Computed values

RuIr (space group Pm-3m, cubic) was studied in r2SCAN meta-GGA, where its net spin moment equals 1.2 μ_B/atom.

rock salt copper monoxide (pressurized to 8 GPa) was studied in DFT (PBEsol), where its atomic volume equals 9 Å³/atom. Experimentally, CuO (C2/c) at ambient pressure has a volume of 10.13 Å³/atom (diffraction).

Ga$_{8}$SnGeO$_{16}$ (space group P-1, triclinic) was studied in DFT (PBEsol), where its theoretical smallest direct gap equals 2.192 eV.

GeSn$_{3}$S$_{5}$Se$_{3}$ (space group Pm, monoclinic) (ε$_{biax}$ = -0.8% in the (001) plane) was studied in DFT-LDA, where its harmonic average of the effective mass of holes over crystal directions equals 0.623 m_0.

Ga$_{5}$Sb$_{4}$As (space group I-4m2, tetragonal) was studied in DFT (PBE), where its atomic volume equals 29 Å³/atom.

GaAlO$_{3}$ (space group R3m, rhombohedral) was studied in TASK, where its harmonic average of the effective mass of holes over crystal directions equals 0.891 m_0.

Mg$_{6}$ZnO$_{7}$ (space group C2/m, monoclinic) was studied in SevenNet-l3i5 (machine-learned potential), where its atomic volume equals 10 Å³/atom.

Ag$_{2}$InN$_{2}$I (space group I-4m2, tetragonal) (ε$_{biax}$ = +1.5% in the (001) plane) was studied in DFT (PBEsol), where its atomic volume equals 17 Å³/atom.

Within r2SCAN meta-GGA, YSc4InN6 (space group Cm) (remark: without LO-TO splitting) is found to have a maximum zone-center phonon frequency (no LO-TO splitting) of 654 cm-1.

Ta$_{3}$TiB$_{4}$ (space group Pm-3m, cubic) was studied in DFT (PBE), where its calculated density equals 10.93 g cm⁻³, its mean nearest-neighbour (NN) spacing equals 2.292 angstrom, its length of lattice vector a equals 4.584 angstrom and its mean B-site bond distance (CN = 6) equals 2.292 angstrom.

MgHfTa$_{2}$O$_{8}$ (space group C2, monoclinic) was studied in DFT (PBEsol) (remark: doubtful: it includes the strain energy of another functional's geometry), where its formation energy equals -3.1 eV/atom.

ZnInGaTe$_{4}$ (space group C2, monoclinic) was studied in DFT (PBEsol) (remark: doubtful: it relaxed to a cell whose proportions differ from the given one's by over 8%), where its elastic stiffness constant C$_{13}$ equals 22.32 GPa, its elastic stiffness constant C$_{33}$ equals 46.05 GPa, its elastic stiffness constant C$_{44}$ equals 22.49 GPa, its ν$_{H}$ equals 0.259, its longitudinal wave speed c$_{L}$ in a polycrystal equals 3.150 km/s and its polycrystalline shear wave velocity equals 1.796 km/s.

Within TPSS, BaSrTi2O6 (space group Pm) (+1.6% biaxial strain in the (100) plane) is found to have an electron effective mass m* of 0.61 m_0.

Sc5YN6 (space group C2/m) was studied in AM05, where its electronic density of states near the Fermi level (within about 0.4 eV) equals 0.043 states/eV per atom.

zinc gallium telluride (space group Fmm2, orthorhombic) was studied in DFT (PBEsol), where its theoretical VBM–CBM gap equals 0.4 eV. Measurements on ZnGa2Te4 (defect chalcopyrite, I-4) find a band gap of 1.35 eV (298 K, structure uncertain).

Within PBE+D3(BJ), Ta$_{2}$W$_{2}$S$_{5}$Se$_{3}$ (space group Cm, monoclinic) is found to have a min. Ta–1NN distance of 2.443 angstrom and a longest Ta–X distance (X = first-shell neighbor) of 2.595 angstrom.

Within DFT (PBEsol), wurtzite GaAs (space group P63mc) is found to have a compression modulus of 71 GPa. Experiment gives GaAs (F-43m) a bulk modulus of 74.8 GPa.

Within DFT (PBEsol), AlPO4 (space group I-4) (-2.25% biaxial strain in the (001) plane, other dimensions held) is found to have an electron effective mass m* of 0.55 m_0.

Within DFT (PBE), Sr$_{2}$VSbO$_{6}$ (space group P4/mmm, tetragonal) is found to have a formation energy of -2.3 eV/atom.

Mn$_{6}$GaAl (space group Cmmm, orthorhombic) (ε$_{biax}$ = +2.4% in the (001) plane) was studied in DFT (PBEsol), where its longest Ga–X distance (X = first-shell neighbor) equals 2.699 angstrom and its strain component in the direction normal to (001) equals -1.217 %.

Within DFT (PBEsol), CdZnSn2O6 (space group R3) is found to have a length of lattice vector a of 5.410 angstrom, a c-axis length of 14.39 angstrom, a calculated density of 6.982 g cm⁻³ and a mean nearest-neighbour (NN) spacing of 2.062 angstrom.

Within rSCAN, In$_{6}$GeS (space group P-6m2, hexagonal) (pressurized to 2 GPa) is found to have an electronic density of states near the Fermi level (within about 0.2 eV) of 0.389 states/eV per atom.

Within r2SCAN meta-GGA, SnWO$_{5}$ (space group Pm, monoclinic) (uniaxial strain ε = +3.6% along [001]) (remark: doubtful) is found to have an electron effective mass m* of 0.40 m_0.

aluminum orthoniobate (space group P-4m2, tetragonal) (pressurized to 6 GPa) was studied in GW (G0W0@PBE), where its theoretical VBM–CBM gap equals 3.5 eV.

Cd$_{2}$HgZnS$_{4}$ (space group P3m1, trigonal) was studied in DFT (PBEsol), where its length of lattice vector a equals 4.040 angstrom, its c-axis length equals 13.32 angstrom, its calculated density equals 5.458 g cm⁻³, its mean nearest-neighbour (NN) spacing equals 2.451 angstrom, its min. Cd–1NN distance equals 2.504 angstrom and its longest Cd–X distance (X = first-shell neighbor) equals 2.524 angstrom.

Within MACE-MPA-0 (machine-learned potential), TiTaIr$_{4}$ (space group F-43m, cubic) is found to have a formation energy of -0.3 eV/atom.

Within rigid-ion Morse (force field), Ba2SrTi3O9 (space group Pm) (remark: doubtful) is found to have an atomic volume of 13 Å³/atom.

aluminium antimonide was studied in PW91, where its compression modulus equals 50 GPa. In experiments on AlSb (F-43m), the bulk modulus is 59.2 GPa (298 K, adiabatic).

Within r2SCAN meta-GGA, Ag$_{3}$AsSe$_{3}$ (space group R3c, rhombohedral) is found to have an electron effective mass m* of 0.38 m_0.

TiSiC$_{2}$ (space group P3m1, trigonal) was studied in SevenNet-0 (machine-learned potential), where its minimum optical phonon frequency ω$_{min}$ at the Γ point (imaginary modes negative) equals 75.57 cm-1.

Within GFN1-xTB (tight binding), InGaN$_{2}$ (space group P3m1, trigonal) (ε$_{biax}$ = +0.75% in the (0001) plane) is found to have an atomic volume of 15 Å³/atom.

Within HSE06 hybrid DFT, monoclinic caustic soda (ε$_{biax}$ = -1% in the (001) plane) is found to have a theoretical VBM–CBM gap of 4.9 eV.